Computed values

| compound | symmetry | theory | cell volume per atom [Å3/atom] | expt. |
|---|---|---|---|---|
| K2LiPbBr5 | Cmc2_1 | r²SCAN+rVV10 | 31.1 | - |
| Y2Au3Ga4Al | P-4m2 | r²SCAN | 19.2 | - |
| FrBi5S8 | C2/m | r²SCAN+rVV10 | 28.8 | - |
| LaMgZn2Al | I-4m2 | r²SCAN | 21.2 | - |
| W2Fe5SiB2 | P4/mbm | r²SCAN | 10.3 | - |
| PtPb4 | P4/nbm | r²SCAN | 27.6 | volume = 26.55 Å³/atom (diffraction) |
| SrMgHgF6 | P-31c | r²SCAN | 15.4 | - |
| Ba5As3H | P6_3/mcm | r²SCAN+rVV10 | 32.0 | - |